Computed values

fluorite-type BaF2, substitutional Y on the Ba site, site fraction 1/8; r2SCAN meta-GGA; length of lattice vector a: 6.105 Å; mean dopant–neighbour distance over the 8 closest atoms: 2.321 Å; atomic volume change ΔΩ/Ω0: -3.912 %
rhombohedral Mg3Zn2O5 [R-3m]; DFT (PBE); length of lattice vector a: 3.035 Å; lattice parameter c: 36.99 Å
trigonal Nb2Mo2CN3 [P3m1]; DFT (PBEsol); length of lattice vector a: 2.884 Å; lattice parameter c: 11.46 Å
triclinic BiSbGa2Te6 [P1], substitutional I on the Te site (site 4 of 6), site fraction 1/18; PBE+D3(BJ); length of lattice vector a: 4.312 Å; b-axis length: 7.135 Å; lattice parameter c: 10.71 Å; mean dopant–neighbour distance over the 3 closest atoms: 3.335 Å; atomic volume change ΔΩ/Ω0: -3.535 %
AlB2-type MgB2; DFT (PBE); length of lattice vector a: 3.078 Å; lattice parameter c: 3.508 Å; vs observed: a = 3.086, c = 3.524 Å (powder, 298 K, X-ray diffraction)
trigonal CoAl2 [P-3m1]; DFT (PBE); length of lattice vector a: 2.784 Å; lattice parameter c: 6.116 Å
monoclinic HfTiSe2Te2 [P2/m]; PBE+D3(BJ); length of lattice vector a: 6.295 Å; b-axis length: 3.661 Å; lattice parameter c: 6.394 Å; density: 7.210 g/cm^3; average nearest-neighbor distance: 2.655 Å; β (conventional cell): 91.64 degrees
orthorhombic HfTiC2 [Pmmn], substitutional Mo on the Ti site, site fraction 1/8; DFT (PBE); length of lattice vector a: 3.179 Å; b-axis length: 4.516 Å; lattice parameter c: 6.352 Å; mean dopant–neighbour distance over the 6 closest atoms: 2.213 Å; atomic volume change ΔΩ/Ω0: -0.186 %
monoclinic TaMo3Se8 [Cm]; r2SCAN+D3(BJ); length of lattice vector a: 12.91 Å; b-axis length: 3.349 Å; lattice parameter c: 11.61 Å; density: 7.362 g/cm^3; average nearest-neighbor distance: 2.532 Å; β (conventional cell): 98.62 degrees
chalcopyrite CuInSe2, substitutional Te on the Se site, site fraction 1/16; DFT (PBEsol); length of lattice vector a: 5.800 Å; lattice parameter c: 11.63 Å; mean dopant–neighbour distance over the 4 closest atoms: 2.651 Å; atomic volume change ΔΩ/Ω0: 1.226 %
tetragonal YNi2Si2 [I4/mmm], substitutional Sb on the Si site, site fraction 1/10; DFT (PBEsol); length of lattice vector a: 3.970 Å; lattice parameter c: 9.511 Å; mean dopant–neighbour distance over the 5 closest atoms: 2.510 Å; atomic volume change ΔΩ/Ω0: 3.009 %
GaAlN2 [P3m1], C substituting for N (next to 1 Al and 3 Ga), 1 in 16; DFT (PBEsol); length of lattice vector a: 3.146 Å; lattice parameter c: 10.27 Å; mean dopant–neighbour distance over the 4 closest atoms: 1.953 Å; atomic volume change ΔΩ/Ω0: 0.792 %
orthorhombic HfPtSi [Pnma], substitutional Ag on the Pt site, x_Ag = 12.5%; DFT (PBEsol); length of lattice vector a: 6.527 Å; b-axis length: 3.877 Å; lattice parameter c: 7.514 Å; mean dopant–neighbour distance over the 12 closest atoms: 2.830 Å; atomic volume change ΔΩ/Ω0: 0.614 %
InGa3Se3S [P3m1]; PBE+D3(BJ); length of lattice vector a: 3.794 Å; lattice parameter c: 16.13 Å
NaCl-type SnS, substitutional Pb on the Sn site, site fraction 1/16; DFT (PBEsol); length of lattice vector a: 5.752 Å; mean dopant–neighbour distance over the 6 closest atoms: 2.916 Å; atomic volume change ΔΩ/Ω0: 0.550 %
TaMoN2 [P-3m1]; DFT (PBE); length of lattice vector a: 2.892 Å; lattice parameter c: 5.783 Å; density: 12.09 g/cm^3; average nearest-neighbor distance: 2.205 Å; shortest nearest-neighbor distance: 2.202 Å
monoclinic Ga2Al2SiO8 [Cm]; DFT (PBE); length of lattice vector a: 12.23 Å; b-axis length: 2.931 Å; lattice parameter c: 9.282 Å
rhombohedral Mg2SnGeO6 [R3], substitutional In on the Sn site, site fraction 1/4; DFT (PBE); length of lattice vector a: 5.188 Å; lattice parameter c: 13.95 Å; mean dopant–neighbour distance over the 6 closest atoms: 2.198 Å; atomic volume change ΔΩ/Ω0: 0.530 %
tetragonal HfNbO4 [P-4m2], substitutional Zr on the Hf site, site fraction 1/4; DFT (PBEsol); length of lattice vector a: 3.547 Å; lattice parameter c: 5.043 Å; mean dopant–neighbour distance over the 4 closest atoms: 2.085 Å; atomic volume change ΔΩ/Ω0: 0.354 %
orthorhombic Ta2O5 [Cmmm], substitutional W on the Ta site, site fraction 1/8; DFT (PBEsol); length of lattice vector a: 3.830 Å; b-axis length: 12.99 Å; lattice parameter c: 3.852 Å; mean dopant–neighbour distance over the 6 closest atoms: 1.942 Å; atomic volume change ΔΩ/Ω0: -0.622 %
trigonal Hg2STe [P3m1]; DFT (PBEsol); length of lattice vector a: 4.380 Å; lattice parameter c: 7.214 Å
trigonal Mo2S3Se [P3m1], substitutional Cl on the S site (site 3 of 3), site fraction 1/12; PBE+D3(BJ); length of lattice vector a: 3.182 Å; lattice parameter c: 12.24 Å; mean dopant–neighbour distance over the 3 closest atoms: 2.517 Å; atomic volume change ΔΩ/Ω0: 0.340 %
orthorhombic SnGe2N4 [Imma]; DFT (PBE); length of lattice vector a: 6.068 Å; b-axis length: 6.110 Å; lattice parameter c: 8.589 Å
hcp Ru [P6_3/mmc]; DFT (PBEsol); length of lattice vector a: 2.691 Å; lattice parameter c: 4.241 Å; density: 12.62 g/cm^3; average nearest-neighbor distance: 2.629 Å; shortest nearest-neighbor distance: 2.629 Å; vs observed: a = 2.706, c = 4.282 Å (close-packed hexagonal), density 12.2 g/cm³ (hexagonal close packed)
trigonal PdTeSe [P3m1], substitutional I on the Te site, x_I = 25%; DFT (PBEsol); length of lattice vector a: 3.915 Å; lattice parameter c: 4.904 Å; mean dopant–neighbour distance over the 3 closest atoms: 2.699 Å; atomic volume change ΔΩ/Ω0: 1.578 %
tetragonal TiPt8 [I4/mmm]; DFT (PBE); length of lattice vector a: 8.409 Å; lattice parameter c: 3.942 Å; vs observed: a = 8.312, c = 3.897 Å (diffraction)
hexagonal Ta2NbN3 [P-6m2], substitutional P on the N site (next to 3 Nb and 3 Ta), site fraction 1/12; DFT (PBE); length of lattice vector a: 2.993 Å; lattice parameter c: 8.796 Å; mean dopant–neighbour distance over the 6 closest atoms: 2.356 Å; atomic volume change ΔΩ/Ω0: 3.974 %
alpha-CdSO4; DFT (PBEsol); length of lattice vector a: 6.519 Å; b-axis length: 4.736 Å; lattice parameter c: 4.768 Å; density: 4.702 g/cm^3; average nearest-neighbor distance: 1.612 Å; shortest nearest-neighbor distance: 1.479 Å; vs observed: a = 6.558, b = 4.698, c = 4.719 Å (diffraction, on the paper's own axes), density 4.691 g/cm³ (orthorhombic)
rhombohedral LiBiO3 [R-3c]; DFT (PBE); length of lattice vector a: 5.456 Å; lattice parameter c: 14.46 Å
hexagonal MoSeTe [P-6m2], substitutional Sb on the Te site, site fraction 1/8; rev-vdW-DF2; length of lattice vector a: 3.387 Å; lattice parameter c: 13.65 Å; mean dopant–neighbour distance over the 3 closest atoms: 2.788 Å; atomic volume change ΔΩ/Ω0: -0.823 %
Hf3ZrN4 [Pm-3m], S substituting for N (next to 4 Hf and 2 Zr), 1 in 16; r2SCAN meta-GGA; length of lattice vector a: 4.578 Å; mean dopant–neighbour distance over the 6 closest atoms: 2.466 Å; atomic volume change ΔΩ/Ω0: 3.155 %
HfSiC2 [P3m1]; DFT (PBEsol); length of lattice vector a: 3.295 Å; lattice parameter c: 16.52 Å